Crystal	Symmetry	Case	Functional	Remark	Result	measured
LuCu2ScS4	P3m1	-	DFT (r2SCAN)	-	shear elastic modulus 40 GPa; E-modulus 104 GPa	-
Ca6Mg(CO3)7	R-3	temperature: 300	Boltzmann equation in r2SCAN	-	avg. lattice thermal conductivity (LTC) at 300 K with the r2SCAN meta-GGA 1.67 W/(m·K); lowest directional κL at 300 K (r2SCAN, phonon BTE) 1.55 W/(m·K); max-to-min anisotropy ratio of the phonon thermal conductivity at 300 K from r²SCAN BTE calculations 1.11; mean phonon Γ/ω at 300 K (r2SCAN BTE) 5.40 %; proportion of κL due to wave-like phonon tunnelling at 300 K (Boltzmann equation, r2SCAN) 57.00 %	-
K2Au3	Immm	(112) face	DFT (PBEsol)	-	WF 2.88 eV	-
Sc4N3	Pm-3m	-	DFT (r2SCAN)	the magnetic order is undecided	net magnetic moment μ 0.04 μ_B/atom	-
ZnBeSeS	R3m	-	r2SCAN+rVV10	-	formation enthalpy -0.97 eV/atom	-
YbMgB24C4	Imm2	-	DFT (r2SCAN)	-	cell volume per atom 7.4 Å³/atom	-
AlRhO3	R3m	-	DD-RSH-CAM with spin-orbit coupling	-	calculated band-gap energy 4.94 eV	-
Zn2GeSe4	I-42m	-	DFT (r2SCAN)	-	calculated density 5.02 g/cm^3; energy above the convex hull of competing phases 10 meV atom⁻¹; cohesive energy 3.03 eV/atom	-
Sc6SeS4	C2/m	-	DFT (r2SCAN)	-	cell volume per atom 19.1 Å³/atom	-
GaV2O4	I4_1/amd	-	DFT (r2SCAN)	-	B0 209 GPa	-
Ca2LaNdO4	Imma	-	r2SCAN, for the best-conducting or the mean polarisation	-	lowest plasmon energy (best-conducting or mean polarization) 2.55 eV	-
PaFe4P12	Im-3	-	DFT (r2SCAN)	-	cell volume per atom 13.7 Å³/atom	-
AgBiTe2	R3m	-	DFT (r2SCAN)	-	cell volume per atom 33.5 Å³/atom	AgBiTe2 (P-3m1): volume 29.89 Å³/atom (diffraction)
bismuthinite (bismuth(III) sulfide)	Pnma	-	hybrid DFT (HSE06)	-	calculated Eg^dir 2.00 eV	Bi2S3 (Pnma): smallest direct gap 1.7 eV (electrodeposited film)
NbAl5	C2/m	-	DFT (r2SCAN)	-	net magnetic moment μ 0.00 μ_B/atom	-
PbCuOSe	I4/mmm	-	DFT (r2SCAN)	-	formation enthalpy -0.70 eV/atom	-
Mg3B2O2	R-3m	-	linear response in r2SCAN	-	EPC constant λ 0.63	-
BeWN2	P6_3mc	(10-10) face	DFT (r2SCAN)	-	WF 4.14 eV	-
MoRe4N3	P-6m2	-	DFT (r2SCAN)	-	B0 407 GPa	-
Tl2Bi	P-3m1	-	DFT (PBEsol)	-	cell volume per atom 29.7 Å³/atom	-
sodium perrhenate (NaReO4)	P-1	-	r2SCANh	without LO-TO splitting	highest optical phonon frequency at Γ 1044 cm⁻¹	-
NH4In8(PH4)I10	P-4	-	a fit to the RPA's screening (on r2SCAN's bands)	-	range-separation parameter μ 1.13 Å⁻¹	-
TlSb2I3	C2/m	-	hybrid DFT (HSE06)	-	calculated band-gap energy 0.78 eV	-
Li4Si2H	Cmmm	-	DFT (r2SCAN)	-	formation enthalpy -0.31 eV/atom	-
SrCu2S2	P-3m1	(0001) face	DFT (r2SCAN)	-	surface energy 0.43 J/m^2	-
double perovskite Cs2NaBiF6	-	element: F	PBEsol, harmonic	-	lowest Γ-point optical phonon frequency (PBEsol, negative if imaginary) 37 cm⁻¹; PBEsol maximum zone-center phonon frequency without the nonanalytic term 447 cm⁻¹; min ωph(q) over cell-doubling q (PBEsol, < 0 if imaginary) 38 cm⁻¹; most negative imaginary-mode wavenumber calculated with the PBEsol functional (0 if none) 0 cm⁻¹; maximum phonon frequency (PBEsol) 447 cm⁻¹; mean vibrational frequency calculated with the PBEsol functional 151 cm⁻¹	-
MgVO2	R-3m	temperature: 300	Boltzmann equation in PET-OMat, on a structure that the potential relaxed and DFT didn't	-	average lattice thermal conductivity at 300 K from the Boltzmann transport equation with a machine-learned potential 23.40 W/(m·K); κL along the highest-κL direction (BTE, MLIP, 300 K) 25.39 W/(m·K); LTC in the most thermally resistive direction at 300 K from the phonon Boltzmann equation with MLIP force constants 19.41 W/(m·K); κph anisotropy ratio (max/min, 300 K, MLFF + BTE) 1.31; κL,avg (300 K, isotopically pure, BTE, MLIP) 24.51 W/(m·K); mean frequency-normalised phonon linewidth at 300 K from MLIP-based Boltzmann transport 0.86 %	-
InGaAl2Bi3As	Cm	-	Meep, on r2SCAN	-	ER of the wire-grid polarizer (WGP) at 365 nm 56.8 dB; wire-grid transmission for the passed polarisation at 365 nm 59 %	-
Pd2Al	Fm-3m	(210) face	DFT (PBEsol)	-	WF 4.53 eV	-
KCa3N12	P6/mmm	-	DFT (r2SCAN)	-	shear elastic modulus 34 GPa; E-modulus 86 GPa	-
Pt3SnO8	R-3m	-	hybrid DFT (HSE06)	-	net magnetic moment μ 0.00 μ_B/atom	-
KBa2Bi2O7	I4/mmm	-	DFT (r2SCAN)	-	B0 99 GPa	-